In experiments on unstrained SnS (alpha-SnS, orthorhombic Pnma), the band gap is 1.05 eV.
Task: estimate the DFT-LDA result for α-SnS (Pnma) (-2.25% uniaxial strain along [010]) (remark: doubtful: it relaxed to a cell whose proportions differ from the given one's by over 8%).
Answer: calculated band gap 0.36 eV

Q: What does r2SCAN+D3(BJ)-ATM give for Ca₂Br₃F (No. 224) (remark: doubtful: the cell and its end members may not have kept one structure)?
A: The energy of mixing from CaF2 and CaBr2 in the Fm-3m structure is 244.9 meV/atom.

Q: What does DFT (PBEsol) give for Ge (No. 96) (+3% (001) biaxial strain, out-of-plane dimension fixed)?
A: The lowest optical phonon at the zone centre (negative if imaginary) is 51.43 cm⁻¹.

Task: estimate the mBEEF result for Na₃BiS₄ (No. 121) (remark: doubtful: it includes the strain energy of another functional's geometry).
Answer: formation energy -0.78 eV per atom

Task: estimate the MACE-MPA-0 (machine-learned potential) result for ZnCd₄S₄Te (No. 82) (remark: without LO-TO splitting).
Answer: highest zone-center phonon frequency 266 cm⁻¹

Task: estimate the evGW0@PBEsol result for K₂CaCd₂Te₄ (No. 12).
Answer: calculated band gap 2.27 eV

Experimentally, WP (Pnma) has a band gap of 0 eV (a metal, no gap).
Task: estimate the vdW-DF-cx result for orthorhombic WP.
Answer: calculated band gap 0.00 eV

Task: estimate the SCAN result for ZrAl2 (P6/mmm) (-4.5% uniaxial strain along [1-100]).
Answer: volume 17.5 Å³ per atom

Task: estimate the N12-SX result for La₄N₂Te₃ (No. 15) (using the La₄N₂Se₃ cell parameters).
Answer: calculated smallest direct gap 1.646 eV

Task: estimate the vdW-DF-cx result for CaSeO₄ (No. 141).
Answer: mean electron effective mass 0.55 electron masses

Q: What does DFT (PBEsol) give for Ti₆O (No. 162)?
A: The density of states within about 0.2 eV of the Fermi level is 0.750 states/eV per atom.

Task: estimate the GFN1-xTB (tight binding) result for GeSi₇C₂ (No. 160) (-3% (0001) biaxial strain, out-of-plane dimension fixed).
Answer: density of states within about 0.2 eV of the Fermi level 0.106 states/eV per atom, energy relative to the unstrained cell 24.44 meV/atom and mean in-plane stress, positive in tension -7.557 GPa

Q: What does HSE06 hybrid DFT give for Pt₄ZnGa₃Ge₄ (No. 215)?
A: The formation energy is -0.54 eV per atom.

Task: estimate the HSE06 hybrid DFT result for SrPt₅ (No. 191).
Answer: formation energy -0.60 eV per atom

Q: What does LAK give for Si (Ia-3) (+1.8% shear strain between [001] and [110])?
A: The energy relative to the unstrained cell is 1.423 meV/atom and the shear stress is 1.390 GPa.

Q: What does OFR2 give for ZrTiGe₂Si₂ (No. 5) (remark: doubtful: it includes the strain energy of another functional's geometry)?
A: The formation energy is -0.46 eV per atom.